First-principles data

Crystal & Space group & System & Theory & Energy above the Pourbaix hull at pH = 1 and E = 0.3 V [eV per atom] & Proportion of atoms other than O and H forming aqueous or gaseous species at 0.3 V and pH 1 [%] & Volume of O-bearing solid corrosion products normalized to the volume of material consumed (pH 1, 0.3 V) \\
\hline
Co6Ge2Si & Amm2 & pH: 1 & a Pourbaix diagram (r²SCAN, with tabulated energies of ions and oxides) & 1.85 & 100 & 0.0 \\